Computed values

PBE+D4 predicts that O substituting for P (site 1 of 2) in In3P2Sb (P3m1) (1 in 8) (remark: doubtful: it includes the strain energy of another functional's geometry) has a substitution energy E_sub of -1.00 eV.
DFT-PBE predicts that orthorhombic dicalcium stannide has a cell length a of 7.811 Å, a b of 5.128 Å and a cell length c of 9.602 Å. Experiment gives Ca2Sn (Pnma) a = 7.975, b = 5.044 Å (experimental column, on the paper's own axes).
DFT-r2SCAN gives the CrB-type calcium monosilicide(0 0 1) surface (t_film = 3.9 Å) a DOS within ~0.2 eV of EF of 1.150 states/eV per atom.
DFT-PBEsol gives a neutral antimony self-interstitial (Sbᵢ) in InGaAlSb₃ (P3m1, no. 156) (24-atom cell, chemical potentials of the pure elements) (remark: doubtful) a formation energy E_f of 2.18 eV.